Relaxed structures from a DFT study of K on Pb's site in PbZrO3 (Pbam)

They can include metastable forms and reference structures, such as a clean host or a free molecule. Learned potentials proposed many of the starting structures, and made any amorphous part.

A periodic cell (KO48Pb15Zr16, charge +1), relaxed in r2SCAN with forces of up to 0.21 eV/Å left:
80
Lattice="-5.9157 0 8.2202 5.9157 0 8.2202 0 11.8259 0" pbc="T T T"
O -0.489 9.231 1.495
O 0.061 2.901 1.733
Zr 1.375 4.467 2.092
Zr -1.456 1.456 2.165
O 0.093 6.075 2.155
O 0.032 11.816 2.486
K 1.504 1.501 4.137
O 1.643 4.109 4.125
Pb -1.78 4.495 4.123
Pb 1.758 7.487 4.119
O -1.581 7.679 4.094
O 1.325 9.941 4.131
O -1.54 1.788 4.156
Pb -1.138 10.494 4.196
O -2.83 5.74 5.875
O 3.116 5.686 5.888
O 0.101 11.804 5.892
O -2.803 11.701 6.002
O 0.085 5.962 6.078
Zr -4.275 10.385 6.133
Zr -1.439 1.482 6.196
Zr 1.409 4.417 6.167
Zr 4.426 7.307 6.21
Zr -1.426 7.374 6.164
Zr 1.532 10.286 6.227
O 2.636 8.529 6.346
O -3.229 8.615 6.309
O -0.199 8.99 6.416
O 3.301 11.414 6.449
O 0.09 2.88 6.504
O 2.983 2.807 6.571
O -2.903 2.922 6.573
Pb 4.918 10.532 8.002
Pb 1.331 1.581 8.248
Pb 4.12 4.35 8.245
Pb -1.799 4.382 8.227
O -4.17 4.785 8.244
O 4.036 7.006 8.236
O -1.804 7.111 8.24
Pb -4.228 7.401 8.236
Pb 1.618 7.363 8.221
Pb -1.227 10.329 8.233
O -4.668 10.685 8.203
O 4.8 0.808 8.299
O -1.216 1.053 8.271
Pb -4.505 1.664 8.257
O 1.716 4.761 8.251
O 1.176 10.543 8.276
O 3.038 2.928 9.942
O -2.892 2.963 10.009
O 0.146 2.811 10.151
Zr 4.426 7.406 10.238
O -3.32 8.617 10.167
O 2.62 8.588 10.169
O -0.304 9.064 10.158
Zr -1.517 1.45 10.287
Zr 1.417 4.442 10.301
Zr -1.458 7.374 10.294
Zr 1.537 10.328 10.294
Zr -4.395 10.411 10.304
O -2.892 11.708 10.414
O 0.051 5.963 10.451
O 2.967 11.772 10.479
O -2.867 5.784 10.617
O 3.06 5.785 10.626
O 0.047 0.004 10.711
Pb 1.371 1.434 12.205
Pb -1.82 4.469 12.276
Pb 1.778 7.463 12.315
Pb -1.158 10.342 12.292
O -1.549 1.665 12.395
O 1.683 4.033 12.364
O -1.643 7.672 12.377
O 1.278 9.908 12.37
O 0.121 0.009 14.073
O 0.113 6.014 14.286
Zr -1.44 1.46 14.383
Zr 1.421 4.445 14.397
O 0.055 2.867 14.753
O -0.357 9.113 14.765

A periodic cell (KO48Pb15Zr16, charge +1), relaxed in r2SCAN with forces of up to 0.10 eV/Å left:
80
Lattice="-5.9157 0 8.2202 5.9157 0 8.2202 0 11.8259 0" pbc="T T T"
O 0.068 2.906 1.833
O -0.283 9.037 1.885
Zr -1.505 1.46 2.092
Zr 1.424 4.411 2.073
Zr -1.411 7.325 2.084
O 0.082 5.987 2.197
O 0.015 11.822 2.342
Pb 1.764 7.353 3.987
Pb -1.208 10.434 3.974
K 1.429 1.482 4.114
O -1.492 1.7 4.13
O -1.59 7.785 4.141
O 1.668 4.202 4.174
O 1.309 9.981 4.173
Pb -1.734 4.372 4.279
O -3.021 5.965 5.821
O -0.23 5.644 5.997
O 2.716 6.201 6.026
O -0.219 11.521 5.984
O 2.855 0.084 6.067
O -3.116 0.158 6.107
Zr -1.484 1.426 6.172
Zr 4.385 1.454 6.194
Zr 1.414 4.418 6.168
Zr -1.419 7.317 6.177
Zr -4.336 10.32 6.157
Zr 1.556 10.385 6.193
O -2.682 3.148 6.368
O 0.234 2.757 6.48
O 3.157 3.158 6.505
O -2.893 8.869 6.489
O 2.997 8.902 6.595
O 0.309 8.42 6.798
Pb 1.978 7.382 7.889
O 4.754 1.147 8.22
Pb -4.686 1.439 8.24
Pb -1.694 4.361 8.233
O -4.15 4.714 8.247
O 4.199 7.003 8.224
Pb -4.138 7.446 8.241
Pb 4.728 10.32 8.22
Pb -1.241 10.381 8.202
O -4.666 10.647 8.243
O 1.151 10.716 8.241
O -1.231 1.109 8.27
Pb 1.267 1.508 8.305
Pb 4.274 4.334 8.276
O 1.683 5.186 8.27
O -1.776 6.975 8.251
O 2.517 8.479 9.77
O 3.029 3.025 9.88
O 0.115 2.919 10.002
O -3.223 8.654 10.105
O -2.807 3.051 10.188
O -0.3 9.089 10.171
Zr 1.514 10.325 10.248
Zr -1.497 1.452 10.307
Zr 1.454 4.449 10.331
Zr -1.407 7.361 10.273
Zr -4.393 10.365 10.312
O 3.059 11.668 10.332
O -2.854 11.716 10.482
O -2.926 5.885 10.636
O 0.055 5.966 10.561
O 0.066 0.02 10.673
O 3.034 5.855 10.758
Pb -1.757 4.343 12.21
Pb -1.173 10.338 12.221
Pb 1.756 7.293 12.255
O 1.474 9.979 12.317
O -1.369 1.847 12.372
O 1.61 4.056 12.352
O -1.664 7.712 12.357
Pb 1.253 1.418 12.512
O -0.05 11.756 14.04
O -0.08 5.787 14.234
Zr -1.319 7.378 14.336
Zr 1.433 4.416 14.416
O 0.259 2.731 14.61
O 0.001 8.878 14.632

A periodic cell (KO48Pb15Zr16, charge +2, atomic moments summing to 0.9 μB), relaxed in r2SCAN with forces of up to 0.11 eV/Å left:
80
Lattice="-5.9157 0 8.2202 5.9157 0 8.2202 0 11.8259 0" pbc="T T T"
O 0.063 2.896 1.861
O -0.317 9.082 1.931
Zr -1.492 1.474 2.104
Zr 1.421 4.405 2.07
Zr -1.424 7.322 2.064
O 0.085 6.006 2.217
O 0.025 11.806 2.416
Pb -1.113 10.387 3.879
Pb 1.765 7.325 3.986
K 1.451 1.494 4.11
O -1.51 1.715 4.136
O -1.593 7.949 4.145
O 1.679 4.212 4.171
O 1.293 9.969 4.163
Pb -1.727 4.371 4.284
O -3.01 5.986 5.807
O -0.32 11.409 5.904
O -0.217 5.676 5.97
O 2.724 6.196 6.039
O 2.821 0.085 6.072
O -3.167 0.191 6.145
Zr -1.519 1.435 6.163
Zr 4.371 1.444 6.194
Zr 1.408 4.417 6.161
Zr -1.421 7.335 6.195
Zr -4.337 10.314 6.156
Zr 1.565 10.351 6.195
O -2.692 3.143 6.382
O 0.229 2.741 6.459
O 3.142 3.149 6.514
O -2.894 8.886 6.516
O 2.994 8.902 6.582
O 0.317 8.422 6.82
Pb 1.975 7.368 7.886
O -1.205 1.095 8.25
O 4.741 1.13 8.237
Pb -4.669 1.422 8.187
O -4.154 4.729 8.247
O -1.775 6.981 8.247
O 4.217 7.019 8.23
Pb -4.142 7.42 8.235
Pb 4.71 10.329 8.204
Pb -1.258 10.376 8.193
O 1.152 10.755 8.225
Pb 1.269 1.526 8.29
Pb 4.267 4.32 8.253
Pb -1.7 4.364 8.252
O 1.698 5.177 8.277
O -4.686 10.656 8.254
O 2.497 8.471 9.746
O 3.031 3.014 9.895
O 0.11 2.939 10.003
O -3.223 8.648 10.1
O -2.802 3.053 10.177
O -0.292 9.091 10.172
Zr 1.506 10.313 10.242
Zr -1.481 1.45 10.297
Zr 1.46 4.447 10.342
Zr -1.401 7.358 10.277
Zr -4.346 10.36 10.291
O 3.151 11.558 10.427
O -2.843 11.717 10.456
O -2.916 5.878 10.627
O 0.075 5.978 10.563
O 0.09 0.033 10.662
O 3.052 5.883 10.797
Pb -1.753 4.329 12.195
Pb -1.153 10.332 12.238
Pb 1.722 7.3 12.263
O 1.452 9.988 12.321
O -1.385 1.827 12.369
O 1.62 4.058 12.357
O -1.654 7.714 12.354
Pb 1.249 1.409 12.514
O -0.069 11.755 14.06
O -0.066 5.799 14.23
Zr -1.317 7.376 14.333
Zr 1.432 4.417 14.412
O 0.242 2.739 14.614
O -0.005 8.888 14.628

A periodic cell (KO96Pb31Zr32, charge -1), relaxed in r2SCAN:
160
Lattice="0 11.8259 -8.2202 0 -11.8259 -8.2202 -11.8314 0 -8.2202" pbc="T T T"
O -8.869 -0.009 -22.47
O -10.53 -1.813 -20.55
K -10.41 1.459 -20.551
O -10.188 4.117 -20.55
O -5.922 -0.002 -18.884
O -8.871 -0.009 -18.632
Zr -10.414 -7.38 -18.496
Zr -10.307 -1.452 -18.496
Zr -7.452 1.461 -18.486
Zr -10.428 4.431 -18.509
O -11.641 -9.012 -18.258
O -9.077 -3.1 -18.259
O -6.121 -2.812 -18.253
O -5.732 2.813 -18.256
O -8.705 3.08 -18.256
O -11.687 2.845 -18.204
O -1.192 1.138 -16.462
Pb -7.681 4.385 -16.45
Pb -10.641 -10.291 -16.439
Pb -7.681 -7.441 -16.432
O -10.054 -7.051 -16.441
O -7.698 -4.772 -16.444
Pb -10.103 -4.376 -16.446
Pb -7.139 -1.532 -16.436
O -10.645 -1.148 -16.429
O -4.749 -1.14 -16.445
O -7.095 1.132 -16.434
Pb -10.642 1.535 -16.443
Pb -4.69 1.523 -16.424
O -10.054 4.775 -16.44
O -7.698 7.054 -16.436
Pb -10.103 7.45 -16.433
O -11.683 -8.983 -14.676
O -2.775 3.096 -14.658
O -8.702 -8.744 -14.625
O -9.068 -3.097 -14.629
O -3.148 -3.091 -14.629
O -6.112 -2.817 -14.631
O -11.639 2.813 -14.623
O -5.722 2.808 -14.627
O -8.68 3.099 -14.629
O -9.074 8.727 -14.622
Zr -7.451 -10.365 -14.396
Zr -10.427 -7.394 -14.372
Zr -4.499 -7.381 -14.383
Zr -7.342 -4.449 -14.384
Zr -10.302 -1.472 -14.378
Zr -4.382 -1.461 -14.384
Zr -7.455 1.463 -14.377
Zr -1.508 1.461 -14.352
Zr -10.414 4.445 -14.384
Zr -4.493 4.439 -14.388
Zr -7.343 7.379 -14.382
Zr -10.306 10.373 -14.384
O -3 0.027 -14.271
O -5.918 -5.912 -14.236
O -8.88 -0.002 -14.221
O -5.92 5.909 -14.232
O -0.079 -0.079 -14.102
O -8.871 -5.916 -14.019
O -2.969 -5.914 -13.999
O -5.931 -0.008 -14.002
O -8.88 5.914 -13.999
O -2.961 5.906 -13.999
Pb -4.769 -10.361 -12.33
O -7.284 -10.003 -12.331
O -4.292 -7.757 -12.33
Pb -7.734 -7.378 -12.33
Pb -1.808 -7.38 -12.331
Pb -10.035 -4.469 -12.33
Pb -4.11 -4.439 -12.33
O -7.552 -4.083 -12.33
O -1.636 -4.075 -12.33
O -10.516 -1.857 -12.33
O -4.592 -1.831 -12.33
Pb -7.074 -1.467 -12.33
Pb -1.143 -1.401 -12.33
Pb -10.688 1.466 -12.33
Pb -4.724 1.454 -12.33
O -7.251 1.84 -12.331
O -1.492 1.8 -12.33
O -10.195 4.071 -12.33
O -4.279 4.058 -12.33
Pb -7.722 4.443 -12.33
Pb -1.819 4.408 -12.331
Pb -10.036 7.396 -12.33
Pb -4.112 7.366 -12.33
O -7.552 7.754 -12.33
O -4.602 9.98 -12.33
Pb -7.082 10.359 -12.33
O -2.969 -5.915 -10.662
O -5.931 -0.008 -10.659
O -8.879 5.913 -10.661
O -2.961 5.905 -10.661
O -8.871 -5.917 -10.641
O -0.078 -0.078 -10.559
O -5.919 -5.912 -10.425
O -0.009 -5.923 -10.439
O -8.881 -0.002 -10.439
O -3.001 0.027 -10.389
O -5.92 5.91 -10.428
O -0.001 5.919 -10.426
Zr -1.546 -10.366 -10.279
Zr -4.5 -7.381 -10.277
Zr -7.343 -4.449 -10.276
Zr -1.423 -4.447 -10.279
Zr -10.303 -1.473 -10.282
Zr -4.383 -1.461 -10.276
Zr -7.456 1.463 -10.284
Zr -1.509 1.461 -10.308
Zr -4.494 4.439 -10.272
Zr -7.344 7.379 -10.278
Zr -1.425 7.379 -10.273
Zr -4.386 10.355 -10.278
O -2.776 -8.734 -10.03
O -9.071 -3.099 -10.032
O -3.15 -3.093 -10.032
O -0.164 -2.866 -10.002
O -6.115 -2.816 -10.029
O -5.724 2.809 -10.034
O -8.682 3.097 -10.03
O -2.778 3.094 -10.001
O -3.165 8.72 -10.037
O -0.203 9.009 -10.032
Pb -1.203 -1.503 -8.267
Pb -1.738 -7.467 -8.207
O -4.15 -7.048 -8.223
O -1.792 -4.781 -8.22
Pb -4.169 -4.389 -8.224
Pb -7.139 -1.532 -8.222
O -10.645 -1.148 -8.231
O -4.75 -1.14 -8.215
O -7.095 1.131 -8.227
O -1.192 1.138 -8.199
Pb -4.69 1.524 -8.239
Pb -1.738 4.359 -8.235
O -4.15 4.778 -8.218
O -1.792 7.045 -8.221
Pb -4.169 7.437 -8.215
Pb -1.202 10.323 -8.171
O -3.162 -3.103 -6.404
O -6.119 -2.813 -6.407
O -0.2 -2.818 -6.408
O -5.729 2.812 -6.405
O -2.773 3.094 -6.409
O -0.161 8.957 -6.439
Zr -1.424 -4.447 -6.167
Zr -4.385 -1.471 -6.162
Zr -1.545 1.46 -6.162
Zr -1.423 7.378 -6.161
O 0 -5.908 -6.014
O -2.97 -0.002 -5.997
O -0.009 5.902 -6.001
O -5.922 -0.002 -5.776
O -0.004 -0.004 -5.776
O -1.64 -4.074 -4.11
Pb -1.163 -1.475 -4.11
O -1.327 1.846 -4.11
O -0.005 -0.004 -2.444
O -2.97 -0.002 -2.223

A periodic cell (KO96Pb31Zr32, charge +1), relaxed in r2SCAN:
160
Lattice="0 11.8259 -8.2202 0 -11.8259 -8.2202 -11.8314 0 -8.2202" pbc="T T T"
O -8.818 -0.079 -22.493
O -10.469 -1.797 -20.584
K -10.401 1.478 -20.57
O -10.15 4.223 -20.515
O -5.953 0.03 -18.851
O -8.922 0.083 -18.608
Zr -10.421 -7.375 -18.495
Zr -10.294 -1.429 -18.52
Zr -7.458 1.499 -18.474
Zr -10.414 4.466 -18.518
O -6.053 -2.836 -18.283
O -9.019 -3.036 -18.221
O -11.624 2.855 -18.155
O -5.757 2.864 -18.183
O -8.712 3.185 -18.131
O -11.532 8.468 -17.882
Pb -9.869 7.431 -16.787
O -7.669 -4.758 -16.47
Pb -10.089 -4.314 -16.47
Pb -7.133 -1.477 -16.469
O -4.745 -1.131 -16.454
O -7.641 7.035 -16.461
Pb -10.622 -10.283 -16.408
Pb -7.671 -7.379 -16.409
O -10.073 -7.111 -16.441
O -10.616 -1.171 -16.421
O -7.114 1.13 -16.431
Pb -10.584 1.522 -16.421
Pb -4.693 1.535 -16.421
Pb -7.48 4.365 -16.443
O -10.213 5.259 -16.416
Pb -1.237 -1.361 -16.301
O -9.3 8.558 -14.942
O -8.771 3.105 -14.804
O -5.821 2.937 -14.707
O -2.834 3.071 -14.684
O -11.687 -8.953 -14.625
O -9.089 -3.099 -14.622
O -3.195 -3.108 -14.624
O -6.136 -2.768 -14.603
O -0.26 -2.778 -14.581
O -11.634 2.869 -14.634
O -8.671 -8.696 -14.5
Zr -10.439 -7.355 -14.384
Zr -4.489 -7.38 -14.381
Zr -7.331 -4.427 -14.413
Zr -10.295 -1.442 -14.364
Zr -4.383 -1.434 -14.394
Zr -7.465 1.522 -14.387
Zr -10.387 4.509 -14.371
Zr -4.468 4.459 -14.367
Zr -7.348 7.362 -14.389
Zr -10.326 10.368 -14.428
O -2.896 -0.041 -14.348
Zr -1.503 1.515 -14.334
O -11.811 -5.86 -14.22
O -5.923 -5.899 -14.242
O -0.043 -0.058 -14.152
O -8.859 0.01 -14.211
O -5.878 5.996 -14.223
O -8.863 -5.902 -14.101
O -2.98 -5.892 -13.958
O -11.825 0.015 -14.009
O -5.912 0.057 -14.027
O -2.953 5.945 -13.968
O -8.841 5.902 -13.932
Pb -7.676 -7.479 -12.532
Pb -10.081 -4.439 -12.464
Pb -4.094 -4.422 -12.386
Pb -7.062 -1.39 -12.413
Pb -1.141 -1.433 -12.402
Pb -4.12 7.394 -12.39
O -7.622 7.83 -12.364
Pb -4.725 -10.37 -12.293
O -7.333 -9.941 -12.308
O -4.321 -7.741 -12.313
Pb -1.781 -7.338 -12.331
O -7.574 -4.091 -12.346
O -1.661 -4.033 -12.322
O -10.506 -1.888 -12.292
O -4.559 -1.755 -12.334
Pb -10.682 1.578 -12.342
O -1.457 1.798 -12.322
O -7.285 1.868 -12.344
O -10.228 4.067 -12.342
O -4.316 4.087 -12.327
Pb -10.099 7.345 -12.338
O -4.599 10.033 -12.325
Pb -7.075 10.383 -12.337
Pb -4.715 1.496 -12.22
Pb -1.77 4.438 -12.212
Pb -7.661 4.489 -12.217
O -5.982 -0.009 -10.655
O -8.937 5.966 -10.671
O -2.999 -5.861 -10.648
O -3.03 5.989 -10.637
O -0.056 -5.962 -10.451
O -9.121 -5.577 -10.451
O -0.103 -0.096 -10.531
O -0.228 5.697 -10.473
O -6.021 5.855 -10.479
O -5.968 -5.954 -10.404
Zr -7.253 -4.414 -10.359
O -8.953 0.082 -10.42
O -3.074 0.151 -10.369
Zr -1.541 -10.362 -10.282
Zr -4.48 -7.365 -10.285
Zr -1.427 -4.423 -10.278
Zr -10.299 -1.405 -10.28
Zr -4.363 -1.439 -10.277
Zr -7.461 1.5 -10.287
Zr -1.483 1.474 -10.291
Zr -4.501 4.479 -10.265
Zr -7.354 7.429 -10.304
Zr -1.415 7.35 -10.252
Zr -4.359 10.366 -10.281
O -11.571 2.736 -10.098
O -5.667 2.77 -10.099
O -8.617 3.19 -10.09
O -2.713 3.183 -10.076
O -2.755 -8.708 -10.021
O -3.072 -2.999 -9.998
O -0.092 -2.9 -10.002
O -6.016 -2.844 -10.017
O -2.997 8.843 -9.986
O -8.849 -2.891 -9.859
Pb -7.163 -1.522 -8.287
Pb -1.174 -1.487 -8.299
Pb -1.694 4.383 -8.254
O -1.163 -10.649 -8.237
Pb -1.76 -7.435 -8.209
O -4.13 -6.983 -8.213
O -1.78 -4.749 -8.203
Pb -4.156 -4.38 -8.241
O -4.731 -1.087 -8.21
O -10.676 -1.043 -8.239
O -7.114 1.215 -8.227
O -1.212 1.167 -8.196
Pb -4.683 1.539 -8.233
O -4.172 4.768 -8.219
O -1.812 6.982 -8.191
Pb -4.149 7.468 -8.23
O -0.221 -2.774 -6.367
O -6.211 -2.745 -6.372
O -5.775 2.863 -6.364
O -2.793 3.097 -6.372
O -3.199 -3.101 -6.339
Zr -4.405 -1.443 -6.174
Zr -7.438 1.45 -6.176
Zr -1.538 1.502 -6.179
Zr -1.42 7.386 -6.164
Zr -1.427 -4.421 -6.149
O -2.944 -0.004 -5.963
O -0.015 5.938 -5.871
O -5.894 0.066 -5.752
Pb -1.242 -1.39 -4.273
O -1.549 -4.04 -4.058
O -1.292 1.831 -4.104
O -0.144 -0.189 -2.382
O -3.058 0.111 -2.229

A periodic cell (KO96Pb31Zr32, charge +1), relaxed in r2SCAN:
160
Lattice="0 11.8259 -8.2202 0 -11.8259 -8.2202 -11.8314 0 -8.2202" pbc="T T T"
O -8.816 -0.058 -22.462
O -11.811 0.077 -22.323
O -10.253 4.098 -20.592
O -10.544 -1.793 -20.55
K -10.347 1.439 -20.483
O -5.938 -0.047 -18.902
O -8.856 -0.014 -18.633
Zr -10.403 -7.37 -18.494
Zr -10.293 -1.456 -18.482
Zr -4.388 -1.427 -18.489
Zr -7.427 1.458 -18.474
Zr -10.415 4.43 -18.528
O -9.06 -3.09 -18.283
O -6.086 -2.826 -18.275
O -5.64 2.776 -18.28
O -8.68 3.082 -18.29
O -11.676 2.842 -18.219
Pb -10.582 -10.371 -16.504
O -10.037 -6.976 -16.464
Pb -7.136 -1.525 -16.453
O -1.137 1.071 -16.453
O -10.059 4.767 -16.451
Pb -7.695 -7.432 -16.401
O -7.67 -4.742 -16.434
Pb -10.148 -4.362 -16.431
O -4.72 -1.192 -16.44
O -10.616 -1.135 -16.427
O -7.108 1.111 -16.435
Pb -4.674 1.538 -16.361
Pb -10.641 1.559 -16.434
Pb -7.684 4.391 -16.44
O -7.706 7.022 -16.442
Pb -10.079 7.43 -16.439
O -2.979 2.927 -14.834
O -8.847 -8.83 -14.661
O -8.728 3.057 -14.667
O -9.116 -3.145 -14.556
O -3.183 -3.133 -14.569
O -6.137 -2.779 -14.585
O -0.21 -2.776 -14.611
O -11.668 2.834 -14.598
O -5.803 2.848 -14.626
O -9.08 8.732 -14.637
Zr -7.462 -10.351 -14.385
Zr -4.481 -7.405 -14.357
Zr -10.425 -7.322 -14.388
Zr -7.328 -4.451 -14.386
Zr -10.315 -1.465 -14.388
Zr -4.383 -1.48 -14.375
Zr -1.53 1.421 -14.371
Zr -7.473 1.46 -14.373
Zr -10.401 4.445 -14.388
Zr -7.358 7.392 -14.375
Zr -10.296 10.386 -14.383
O -2.949 -0.01 -14.271
Zr -4.584 4.434 -14.304
O -5.88 5.968 -14.251
O -5.83 -5.849 -14.167
O -11.625 -5.689 -14.179
O -8.855 -0.054 -14.223
O -2.721 5.6 -14.186
O -11.805 5.941 -14.217
O -8.8 -5.974 -14.039
O -2.93 -5.921 -13.977
O -5.905 0.001 -13.996
O -8.858 5.894 -14.006
Pb -4.171 -4.482 -12.427
Pb -10.067 -4.433 -12.42
Pb -7.069 -1.466 -12.397
O -1.47 1.866 -12.366
Pb -4.757 -10.359 -12.334
O -7.286 -10.032 -12.329
O -4.211 -7.81 -12.292
Pb -7.722 -7.368 -12.285
Pb -1.737 -7.332 -12.337
O -7.513 -4.087 -12.327
O -1.577 -4.053 -12.314
O -10.538 -1.851 -12.327
O -4.577 -1.825 -12.31
Pb -1.117 -1.443 -12.345
Pb -10.642 1.511 -12.29
O -7.304 1.797 -12.321
O -10.159 4.049 -12.335
O -4.251 4.093 -12.315
Pb -7.731 4.448 -12.285
Pb -10.052 7.386 -12.316
O -7.526 7.758 -12.34
O -4.566 9.946 -12.345
Pb -7.107 10.386 -12.348
Pb -4.736 1.414 -12.222
Pb -1.767 4.438 -12.197
Pb -4.151 7.496 -12.127
O -8.861 -5.939 -10.654
O -3.01 -5.867 -10.727
O -8.866 5.913 -10.688
O -5.961 -0.055 -10.631
O -2.951 5.896 -10.571
O -0.001 -5.953 -10.539
O -0.1 -0.1 -10.537
O -5.934 -5.957 -10.435
O -8.998 0.101 -10.361
O -3.038 0.065 -10.419
O -5.904 5.927 -10.419
O -0.002 5.905 -10.429
Zr -4.485 -7.342 -10.27
Zr -1.434 -4.483 -10.3
Zr -7.357 -4.447 -10.289
Zr -10.305 -1.491 -10.292
Zr -4.361 -1.5 -10.264
Zr -7.461 1.463 -10.271
Zr -1.499 1.459 -10.324
Zr -7.349 7.4 -10.271
Zr -1.398 7.374 -10.254
Zr -1.503 -10.333 -10.246
Zr -4.502 4.441 -10.242
O -3.197 8.688 -10.152
O -11.514 2.725 -10.105
O -5.693 2.771 -10.074
O -9.013 -3.053 -10.012
O -6.014 -2.908 -9.955
O -8.63 3.139 -10.014
O -2.764 3.102 -10.008
O -0.176 8.996 -10.033
O -3.049 -3.067 -9.862
O -0.146 -2.92 -9.943
O -2.516 -8.518 -9.731
Pb -1.221 -1.474 -8.301
O -4.199 -7.002 -8.198
O -1.641 -5.244 -8.235
Pb -4.339 -4.361 -8.226
Pb -7.123 -1.514 -8.224
O -10.668 -1.122 -8.233
O -4.72 -1.103 -8.218
O -7.087 1.149 -8.217
O -1.21 1.184 -8.204
Pb -4.685 1.495 -8.219
Pb -1.742 4.329 -8.233
O -4.173 4.781 -8.19
O -1.778 7.113 -8.214
Pb -4.171 7.414 -8.218
Pb -1.203 10.333 -8.207
Pb -1.964 -7.407 -7.874
O -0.283 -8.487 -6.772
O -3.142 -3.178 -6.512
O -6.081 -2.843 -6.481
O -0.227 -2.824 -6.47
O -5.777 2.851 -6.363
O -2.803 3.074 -6.431
Zr -4.369 -1.487 -6.174
Zr -1.543 1.472 -6.15
Zr -1.409 7.397 -6.154
Zr -1.425 -4.442 -6.143
O -2.937 -0.04 -5.989
O -5.903 -0.028 -5.806
O -0.018 -0.004 -5.753
O -1.665 -4.185 -4.136
Pb -1.168 -1.397 -4.122
O -1.406 1.87 -4.076
O -0.064 -0.018 -2.44
O -3.022 0.11 -2.187

A periodic cell (KO48Pb15Zr16, charge +1), relaxed in HSE06 with forces of up to 0.11 eV/Å left:
80
Lattice="-5.9157 0 8.2202 5.9157 0 8.2202 0 11.8259 0" pbc="T T T"
O 0.077 2.898 1.842
O -0.28 9.019 1.888
Zr 1.409 4.411 2.07
Zr -1.402 7.311 2.081
O 0.068 5.97 2.18
O -0.005 11.804 2.317
Pb 1.809 7.351 3.989
Pb -1.163 10.442 3.968
K 1.42 1.48 4.115
O -1.491 1.676 4.127
O -1.589 7.76 4.143
O 1.669 4.219 4.174
O 1.298 10.007 4.173
Pb -1.771 4.372 4.29
O -3.008 5.952 5.847
O -0.228 5.643 6
O 2.714 6.205 6.039
O -0.21 11.522 5.997
O -3.094 0.137 6.113
O 2.867 0.075 6.079
Zr -1.491 1.418 6.166
Zr 4.372 1.451 6.196
Zr 1.408 4.428 6.161
Zr -1.404 7.308 6.184
Zr -4.324 10.32 6.154
Zr 1.573 10.394 6.198
O -2.692 3.13 6.353
O 0.226 2.775 6.478
O 3.144 3.148 6.505
O -2.9 8.859 6.474
O 2.989 8.902 6.583
O 0.326 8.383 6.82
Pb 2.003 7.391 7.885
O 4.749 1.185 8.219
Pb -4.734 1.455 8.228
Pb -1.737 4.348 8.219
O -4.151 4.664 8.246
O 4.204 7.031 8.221
Pb 4.767 10.303 8.228
Pb -1.208 10.396 8.213
O -4.665 10.603 8.242
O 1.142 10.708 8.239
O -1.229 1.133 8.271
Pb 1.231 1.525 8.306
Pb 4.24 4.318 8.27
O 1.686 5.2 8.272
O -1.777 6.996 8.254
Pb -4.095 7.465 8.25
O 2.506 8.492 9.746
O 3.037 3.039 9.888
O 0.125 2.919 10.017
O -3.218 8.668 10.116
O -2.793 3.058 10.21
O -0.302 9.086 10.191
Zr 1.522 10.326 10.243
Zr -1.502 1.444 10.306
Zr 4.396 1.456 10.311
Zr 1.445 4.459 10.339
Zr -1.394 7.356 10.279
Zr -4.383 10.37 10.311
O 3.045 11.681 10.325
O -2.87 11.731 10.46
O -2.937 5.89 10.618
O 0.041 5.951 10.562
O 0.051 0.01 10.655
O 3.024 5.865 10.762
Pb -1.795 4.34 12.175
Pb -1.12 10.334 12.22
Pb 1.814 7.279 12.286
O 1.463 10.012 12.314
O -1.371 1.822 12.372
O 1.617 4.083 12.355
O -1.669 7.686 12.355
Pb 1.208 1.411 12.517
O -0.031 11.781 14.063
O -0.056 5.811 14.247
Zr -1.313 7.375 14.339
Zr 1.42 4.423 14.412
O 0.246 2.745 14.595
O -0.011 8.891 14.603

A periodic cell (KO48Pb15Zr16, charge -1), relaxed in HSE06 with forces of up to 0.14 eV/Å left:
80
Lattice="-5.9157 0 8.2202 5.9157 0 8.2202 0 11.8259 0" pbc="T T T"
O 0.148 2.852 1.784
O -0.149 8.949 1.802
Zr 1.396 4.438 2.065
Zr -1.407 7.373 2.058
O -0.01 5.903 2.183
O -0.076 11.741 2.306
K 1.403 1.468 4.108
O -1.481 1.76 4.107
O 1.649 4.145 4.108
Pb -1.862 4.397 4.095
Pb 1.858 7.378 4.107
O -1.632 7.729 4.108
O 1.302 10.048 4.108
Pb -1.092 10.447 4.107
O -2.955 5.904 5.79
O 2.962 5.917 5.81
O -0.076 11.743 5.909
O 2.954 -0.001 6.026
O 0.001 5.909 6.032
O -2.991 0.019 6.061
Zr -1.518 1.458 6.127
Zr 4.368 1.457 6.162
Zr 1.397 4.435 6.15
Zr -1.406 7.371 6.157
Zr -4.369 10.366 6.162
Zr 1.541 10.379 6.156
O 0.144 2.855 6.431
O -2.784 3.087 6.412
O 3.124 3.075 6.378
O -3.136 8.742 6.379
O 2.767 8.737 6.37
O -0.154 8.953 6.41
O -1.192 1.178 8.238
O 4.719 1.179 8.198
Pb -4.759 1.574 8.21
Pb 1.156 1.571 8.217
Pb -1.801 4.33 8.207
Pb 4.117 4.334 8.224
O -4.151 4.743 8.219
O 1.767 4.742 8.216
O -1.774 7.095 8.217
O 4.14 7.091 8.217
Pb -4.121 7.479 8.24
Pb 1.793 7.482 8.198
Pb -1.151 10.303 8.161
O -4.719 10.635 8.213
O 1.194 10.636 8.221
Pb 4.766 10.302 8.276
O 3.143 3.097 10.034
O 0.182 2.832 10.054
O -2.793 3.075 10.052
O -3.146 8.739 10.067
O 2.785 8.747 10.05
O -0.183 9.004 10.055
Zr -1.547 1.456 10.275
Zr 4.401 1.455 10.308
Zr 1.414 4.455 10.267
Zr -1.405 7.383 10.266
Zr -4.375 10.379 10.279
Zr 1.55 10.368 10.272
O -2.962 0.001 10.41
O 2.922 0.023 10.371
O 0.006 5.919 10.402
O -0.006 -0.001 10.646
O -2.957 5.92 10.623
O 2.956 5.909 10.645
Pb 1.144 1.466 12.327
O -1.361 1.806 12.328
O 1.637 4.097 12.326
Pb -1.863 4.458 12.329
Pb 1.857 7.384 12.332
O -1.63 7.71 12.327
O 1.329 10.021 12.326
Pb -1.103 10.351 12.325
O -0.005 0 14.007
O 0.009 5.922 14.251
Zr 1.416 4.455 14.385
Zr -1.404 7.383 14.388
O 0.18 2.833 14.597
O -0.185 9.004 14.601
